Crystal, Space group, Case, Functional, Remark, Result, experiment
TaNbC2, P-6m2, "at 5 GPa, started as P-6m2", r2SCAN, -, D(E) averaged from about 0.2 eV below to about 0.2 eV above E_F 0.414 states/eV per atom; average Fermi velocity 6.369 10⁵ m/s, -
β-gallium(III) selenide, Cc, "biaxially strained by -1.5% in the (100) plane, cell otherwise fixed", PBE, -, strain energy 3.500 meV atom⁻¹; mean biaxial stress (tension positive) -1.247 GPa, -
BiMn2SrO6, I4mm, -1.2% uniaxial deformation along [100], r2SCAN, -, magnetic moment per atom 0.70 μB per atom, -
YbCa, Pmmn, -, PBEsol, -, minimum optical phonon frequency ω_min at the Γ point (imaginary modes negative) 18.66 cm-1, -
TaZrSi2, R-3m, -, revPBE, doubtful: it includes the strain energy of another functional's geometry, E_f -0.39 eV/atom, -
Hg2Zn3S4Se, Imm2, +1.5% shear strain between [100] and [010], PBEsol, -, electron effective mass m* 0.07 mₑ, -
ordered ZrS1.5Te0.5, P3m1, +3% equibiaxial strain in (0001), PBE+D3(BJ), -, D(E) averaged from about 0.2 eV below to about 0.2 eV above E_F 0.430 states/eV per atom; strain energy 15.29 meV atom⁻¹; mean biaxial stress (tension positive) 3.382 GPa, -
CaZnO2, R-3m, -, MACE-MPA-0 (machine-learned potential), -, incompressibility 134 GPa, -
PdLiPt3, P2_1/m, -, PBE, -, D(E) averaged from about 0.4 eV below to about 0.4 eV above E_F 0.847 states/eV per atom, -
Sc4ZnMgO8, F-43m, -, PBEsol, -, "minimum optical phonon frequency ω_min at the Γ point (imaginary modes negative) 117.9 cm-1; relative permittivity ε_r (electronic contribution, averaged over directions) 4.281", -
GeSi3O8, P3, -, PBEsol, -, V/N 16.3 Å³ per atom, -
silver perrhenate (AgReO4), I4_1/a, +3.6% equibiaxial strain in (100), r2SCAN, -, V/N 14.3 Å³ per atom, "unstrained AgReO4 (I41/a): volume = 14.18 Å³/atom (297 K, diffraction)"
NiPtCo2Fe2, P4mm, +1.2% equibiaxial strain in (001), EAM (force field), -, strain energy 1.684 meV atom⁻¹; mean biaxial stress (tension positive) 1.965 GPa, -
SiC, Pmma, -, GFN1-xTB (tight binding), doubtful: it relaxed to a cell whose proportions differ from the given one's by over 8%; without LO-TO splitting, top zone-centre optical mode 1038 cm-1, "SiC (3-layer polytype, F-43m): highest zone-centre phonon = 795 cm⁻¹ (Raman)"
ZrSi2O6, C2, -, AM05, -, electron effective mass m* 0.81 mₑ, -
InYSi2O7, C2, -, PBEsol, -, V/N 12.5 Å³ per atom, -
Mo3WSe2Te6, P3m1, +1.5% uniaxial deformation along [0001], rVV10, -, computed VBM–CBM gap 0.27 eV, -
AgMo, Cmmm, -, vdW-DF2, doubtful: it relaxed to a cell whose proportions differ from the given one's by over 8%, E_f 0.53 eV/atom, -
Ni2PtFe, P-6m2, "+2.4% strain along [1-100], no Poisson relaxation", EAM (force field), -, strain energy 4.645 meV atom⁻¹; σ_uniaxial (tensile > 0) 5.087 GPa, -
HfGeSi2O8, Pmmm, at 20 gigapascals, PBEsol, -, V/N 9.0 Å³ per atom, -
InAu2Tm, Fm-3m, with the lattice vectors of TmCu2In, PBE+U, -, magnetic moment per atom 0.26 μB per atom, -
MnPbCl2I2, -, "two-dimensional structure, biaxial in-plane strain ε = +1.2%", PBEsol, -, "orientationally averaged effective hole mass (harmonic average) 1.938 mₑ; highest spin magnetic moment among all atomic sites 4.412 μB; strain energy 1.230 meV atom⁻¹; average in-plane stress σ_2D (+ tensile, − compressive) 0.393 N/m", -
GaAl2BAs4, P3m1, -, PET-MAD-S 1.6 (machine-learned potential), -, incompressibility 78 GPa, -
L12 MnNi3, Pm-3m, -, PBE+D2, -, magnetic moment per atom 1.19 μB per atom, "saturation moment per atom = 1.015 μB (ordered, annealed 3 weeks at 470 C, extrapolated to infinite field and 0 K, specific magnetization)"
Zr4C3N, R-3m, -, WC, doubtful: it includes the strain energy of another functional's geometry, E_f -1.33 eV/atom, -
ordered Hf0.75Ti0.25O2, Pmmm, -, LDA, -, V/N 11.5 Å³ per atom, -
Al2GaNP2, P3m1, at 3 GPa, RPBE, -, computed VBM–CBM gap 0.00 eV, -
ordered SnS1.8Se0.2, -, two-dimensional structure, PBEsol, -, unit-cell edge length a 3.663 Å; length of lattice vector b 31.68 Å; mean nearest-neighbour distance 2.575 Å; vertical distance between the top and bottom atoms 3.205 Å; minimum distance from Se to its nearest neighbors 2.679 Å; distance from Se to its farthest first-shell neighbor 2.693 Å, -
TaAgRb2S4, Fddd, -, PBE, -, computed minimum direct band gap 2.553 eV, -
SnCu2P2Cl2, Fmm2, -, PET-OMAD-S (machine-learned potential), doubtful: it includes the strain energy of another functional's geometry, E_f -0.20 eV/atom, -
rock salt potassium bromide, Fm-3m, at 1 gigapascals, PBE+D3(BJ), -, V/N 33.5 Å³ per atom, KBr (Fm-3m) at ambient pressure: volume = 35.69 Å³/atom (diffraction)
NiPdRuSi6, P3m1, -, PET-OMat-S (machine-learned potential), -, incompressibility 142 GPa, -